Simulation summary

monoclinic BaO$_{6}$PdSe$_{2}$ in C2/c was studied in DFT-PBEsol (remark: doubtful), where its CBM effective mass equals 3.92 m0.
Within PBE+U, triclinic Cu$_{2}$FMnO$_{2}$ in P$\bar{1}$ is found to have a heat of formation of -1.34 eV atom⁻¹.
Within DFT (r2SCAN), HfZr2VN4 in Cm (-0.75% uniaxial strain along [100]) is found to have an atomic volume of 11.3 Å³ per atom.
In experiments on HfO2 (P21/c), the volume is 11.53 Å³/atom (diffraction). Within DFT (r2SCAN), ferroelectric orthorhombic hafnia is found to have an atomic volume of 11.0 Å³ per atom.